| formula | symmetry | case | theory | remark | calculated band gap [eV] | experiment |
|---|---|---|---|---|---|---|
| orthorhombic In<sub>4</sub>GaSb<sub>5</sub> | Imm2, orthorhombic | +2.4% strain applied along the [001] axis | PBE | - | 0.0 | unstrained Ga0.2In0.8Sb (alloy, F-43m): band gap = 0.23 eV (polycrystal, 300 K, electrical and optical) |
| In2AlSb3 | I-4m2 | -0.5% biaxial strain in the (001) plane | WC | doubtful: the gap is so narrow that the bands may be crossed or inverted | 0.1 | - |
| SrNi2As2 | I4/mmm | +3% biaxial strain in the (001) plane | RPBE | - | 0.0 | unstrained SrNi2As2 (I4/mmm): band gap = 0 eV (a metal, no gap) |
| GeSi2N4 | Pm | -3% uniaxial strain along [001] | r2SCAN | - | 4.0 | - |
| trigonal BaCd<sub>2</sub>P<sub>2</sub> | P-3m1, trigonal | biaxially strained by -0.8% in the (0001) plane | GLLB-SC | - | 1.5 | unstrained BaCd2P2 (P-3m1): band gap = 1.46 eV (powder, photoluminescence) |
| rhombohedral NaNbO<sub>3</sub> | R3c, rhombohedral | - | HSE06@PBE | - | 4.6 | NaNbO3 (Pbcm): band gap = 3.4 eV (photoconductivity) |
| PtPdSe<sub>2</sub>S<sub>2</sub> | - | isolated sheet, ε<sub>biax</sub> = +1.6% in plane | HSE06 | - | 1.8 | - |
| InGaAl2P4 | R3m | ε_[0001] = +0.75%, uniaxial | PBEsol | - | 1.1 | - |
| monoclinic W<sub>3</sub>MoSi<sub>8</sub> | P2/m, monoclinic | +3% equibiaxial strain in (010), other strain components zero | r2SCAN | - | 0.0 | - |
| cubic K<sub>2</sub>TeCl<sub>6</sub> | Fm-3m, cubic | - | HSE06+D3(BJ) | - | 3.2 | - |
| CdCl<sub>2</sub> | - | isolated sheet | WC | - | 4.2 | - |
| hexagonal BN | - | biaxially strained by -0.5% in the (0001) plane | HSE06@PBE | - | 4.8 | unstrained BN (hexagonal, P63/mmc): band gap = 5.97 eV (single crystal) |
| monoclinic SnSi<sub>2</sub> | Cm, monoclinic | +1.2% strain applied along the [100] axis | PBEsol | - | 0.0 | - |
| GaS | R-3m | - | PBE | - | 1.4 | GaS (3-layer polytype, R-3m): band gap = 2.55 eV (film, room-temperature photoluminescence) |
| WMoO4 | P-6m2 | - | LDA | - | 0.4 | - |
| trigonal Cu<sub>2</sub>InScO<sub>4</sub> | P-31m, trigonal | - | HSE06 | - | 2.5 | - |
| HfZr2TaSe8 | C2/m | - | PBE+D3(BJ) | - | 0.0 | - |
| WMoS<sub>4</sub> | - | isolated sheet | PBE0 | - | 2.9 | - |
| cubic Cs<sub>2</sub>HgBiF<sub>6</sub> | Fm-3m, cubic | P = 2 GPa | PBEsol | - | 0.0 | - |
| HfZrO4 | P-4m2 | +6.75% shear strain between [001] and [110] | GW (G0W0 from PBE) | - | 5.9 | - |
| monoclinic Na<sub>3</sub>Bi<sub>2</sub> | C2/c, monoclinic | +1.2% strain applied along the [100] axis | r2SCAN | - | 0.0 | - |
| monoclinic SnSi<sub>3</sub>O<sub>8</sub> | C2, monoclinic | biaxially strained by +2% in the (001) plane | HSE06@PBE | - | 5.2 | - |
| triclinic Mg<sub>3</sub>ZnSi<sub>4</sub>P<sub>8</sub> | P1, triclinic | - | GLLB-SC | - | 2.8 | - |
| trigonal Al<sub>2</sub>SeS | P-3m1, trigonal | - | LDA | - | 1.1 | - |
| monoclinic Pb<sub>2</sub>Sb<sub>2</sub>Te<sub>5</sub> | Cm, monoclinic | - | r²SCAN+rVV10 | doubtful | 0.0 | - |
| VSSe | - | isolated sheet | MS2 | doubtful | 0.0 | - |
| tetragonal ScTaC<sub>2</sub> | P4/mmm, tetragonal | - | r2SCAN | - | 0.0 | - |
| trigonal Ga<sub>2</sub>CS | P3m1, trigonal | biaxially strained by +1.2% in the (10-10) plane | HSE06@PBE | - | 1.9 | - |
| InGa2N3 | P3m1 | - | GW (G0W0 from PBE) | - | 1.2 | - |
| trigonal Cd<sub>3</sub>S<sub>2</sub>Se | P3m1, trigonal | +1.5% equibiaxial strain in (0001), other strain components zero | PBE0@PBE | - | 2.2 | - |
| trigonal Hg<sub>3</sub>Zn<sub>3</sub>SeTe<sub>5</sub> | P3m1, trigonal | +1.5% equibiaxial strain in (0001), other strain components zero | PBE+D3 | - | 0.0 | - |
| orthorhombic MgZnHgTe<sub>3</sub> | Imm2, orthorhombic | +2% equibiaxial strain in (001), other strain components zero | PBEsol | - | 0.6 | - |